Computed values

indium gallium arsenide In2GaAs3 (C2/m), (001) plane strained biaxially by -2% by HSE06 hybrid DFT -> D(E) averaged from about 0.4 eV below to about 0.4 eV above E_F 0.255 states/eV per atom
intermetallic Co2Ag3Ir3 (Amm2) by DFT (PBEsol) -> net magnetic moment μ 0.46 Bohr magnetons per atom
Sc2FeGa4Sn2 (I4/mmm) by HSE06 hybrid DFT (remark: doubtful) -> D(E) averaged from about 0.2 eV below to about 0.2 eV above E_F 0.198 states/eV per atom
Hf2P3 (Cmcm) by DFT-LDA -> D(E) averaged from about 0.2 eV below to about 0.2 eV above E_F 0.430 states/eV per atom
intermetallic HfNb2In (P4/mmm) by r2SCAN meta-GGA -> D(E) averaged from about 0.2 eV below to about 0.2 eV above E_F 0.897 states/eV per atom
thallium palladium selenide Tl2Pd3Se4 (Fmmm), same cell size and shape as Tl2Ni3Se4 by HSE06 hybrid DFT -> theoretical bandgap energy 0.00 eV
Zn4PbGeO8 (C2/m) by HSE06 hybrid DFT -> lowest photon energy hν with α ≥ 10 μm⁻¹ 4.309 eV, spectral reflectance at 589 nm 10.74 %, n(589 nm) 1.975, 589 nm extinction coefficient 0.000, n(193 nm) 2.092, 193 nm extinction coefficient 0.474
intermetallic CrNi (P4/mmm) by DFT-LDA (remark: doubtful: it includes the strain energy of another functional's geometry) -> E_f 0.03 eV/atom
cesium indium selenide CsInSe (P4/nmm) by optB88-vdW -> electron band mass 0.45 mₑ
silver(I) dicyanamide (Cmcm), uniaxial [001] strain of -1% by HSE06 hybrid DFT -> theoretical smallest direct gap 4.577 eV
lutetium scandium thallium selenide LuScTl2Se4 (P2/m) by r2SCAN meta-GGA -> transverse acoustic velocity v_T in polycrystalline form 1.973 km/s, Θ_D (elastic) 217.0 K
KAlSeTe (P21) by HSE06 hybrid DFT -> theoretical bandgap energy 3.34 eV
magnesium cadmium mercury sulfide MgCdHg4S6 (Cm), uniaxial [100] strain of +0.8% by HSE06 hybrid DFT -> theoretical smallest direct gap 1.368 eV, strain energy 0.247 meV/atom, applied uniaxial stress (σ > 0 for tension) 0.417 GPa
Na6H2ClF3 (Cm) by r²SCAN-L -> theoretical smallest direct gap 4.256 eV
Lu6As3Sb2Bi (C2/m) by SevenNet-0 (machine-learned potential) -> E_f -1.19 eV/atom
calcium palladium aluminum germanide CaPdAl2Ge (I4mm) by HSE06 hybrid DFT -> E_f -0.78 eV/atom
elemental sulfur (Cmme) by optB88-vdW -> mean atomic volume 24.6 Å^3/atom; vs measured: S (Fddd): volume = 25.32 Å³/atom (diffraction)
C12H36Cl12O6S6Tc3 (P-1) by DD-RSH-CAM -> theoretical bandgap energy 5.66 eV
tungsten indium oxide WInO4 (Cmmm), uniaxial [010] strain of -1% by HSE06 hybrid DFT (remark: doubtful: the k-mesh, or the interpolation on it, may be too coarse) -> D(E) averaged from about 0.2 eV below to about 0.2 eV above E_F 0.059 states/eV per atom
zirconium niobium chromium carbide ZrNbCrC (P-6m2) by r2SCAN meta-GGA -> D(E) averaged from about 0.2 eV below to about 0.2 eV above E_F 0.739 states/eV per atom, spin polarization ratio near the Fermi energy -2.64 %, largest local magnetic moment (spin contribution) 2.228 Bohr magnetons
SiCl3 (R-3) by PBEsol+D3 -> electron band mass 1.37 mₑ
cerium cobalt antimonide CeCoSb2 (P4/nmm), (110) plane strained biaxially by -1.6% by PET-OMat-S (machine-learned potential) -> strain energy 6.080 meV/atom, average in-plane stress (tensile positive) -2.733 GPa
Cs2AgBiCl6 double perovskite (Fm-3m), -2.25% biaxial strain in the (001) plane, other dimensions held by HSE06 hybrid DFT -> electron band mass 0.37 mₑ
strontium sodium gold oxide Sr2NaAuO4 (P4/mmm) by SevenNet-l3i5 (machine-learned potential) -> mean atomic volume 15.5 Å^3/atom